Within HSE06, MgRh2Zn in Fm-3m (on the lattice of MgRh2Si) is found to have a N(E) within ~0.2 eV of E_F of 0.379 states/eV per atom and a Fermi-surface average of v_F of 9.099 10⁵ m/s. PbO₂ in I4/m was studied in CHGNet 0.3.0 (machine-learned potential), where its lowest zone-centre optic mode frequency (negative when imaginary) equals 49.44 cm⁻¹. Within PET-OMat-S (machine-learned potential), CaCoRuGe₂ in I4̄m2 (remark: without LO-TO splitting) is found to have a highest phonon wavenumber at q = 0 (without LO–TO splitting) of 298 cm⁻¹. LiZnP in P4/nmm was studied in PBEsol, where its C13 equals 25.03 GPa, its C33 equals 101.9 GPa, its C44 equals 25.35 GPa, its polycrystalline Poisson's ratio ν (Hill average) equals 0.287, its aggregate compressional wave velocity V_P equals 4.994 km/s and its speed of sound (shear waves, polycrystal) equals 2.729 km/s. Experiment gives FeP (Pna21) a volume of 11.65 Å³/atom (diffraction). Within r2SCAN, FeP in I4₁md (remark: doubtful) is found to have a V/N of 11.9 Å³/atom. Within r2SCAN, BaPtAl3 in I4mm (on the lattice of BaPtSi3) is found to have a lowest zone-centre optic mode frequency (negative when imaginary) of 85.13 cm⁻¹. Within MACE-MPA-0 (machine-learned potential), ordered YSc₀.₅In₀.₅N₂ in P4/mmm is found to have a C44 of 118.4 GPa, a polycrystalline Poisson's ratio ν (Hill average) of 0.204, an aggregate compressional wave velocity V_P of 7.244 km/s, a speed of sound (shear waves, polycrystal) of 4.419 km/s and a Debye temperature derived from elastic moduli of 608.9 K. Zn2GeSiP4 in I-42m (on the lattice of Zn2GeSiAs4) was studied in HSE06, where its calculated band gap E_g equals 0.78 eV. CuCd2GaSe4 in I-4 was studied in r2SCAN, where its harmonic average of the effective mass of holes over crystal directions equals 0.212 m₀. Within SCAN, AgPdP in F-43m is found to have a formation energy of -0.04 eV/atom. Within HSE06, ZnCd₅O₆ in R32 (remark: doubtful: the cell and its end members may not have kept one structure) is found to have an energy of mixing ΔE_mix (reference states: CdO and ZnO, both in space group P63/mmc) of 21.71 meV per atom. Ti₃MoAl₄ in C2/m was studied in r2SCAN+SOC, where its N(E) within ~0.2 eV of E_F equals 0.669 states/eV per atom. Within PET-MAD-S 1.6 (machine-learned potential), FrLuSe₂ in R3̄m (ε_biax = +1.6% in the (101̄0) plane) is found to have a strain energy per atom of 3.886 meV per atom and an average in-plane stress (tensile positive) of 1.151 GPa. AuAlTe2 in I-42d was studied in WC, where its calculated E_g (direct) equals 0.196 eV. Within rVV10, MoOBr₂I₂ in C2/m (remark: without LO-TO splitting) is found to have a highest phonon wavenumber at q = 0 (without LO–TO splitting) of 436 cm⁻¹. Co₂NiSi₃P₆ in C2 was studied in HSE06, where its V/N equals 16.3 Å³/atom.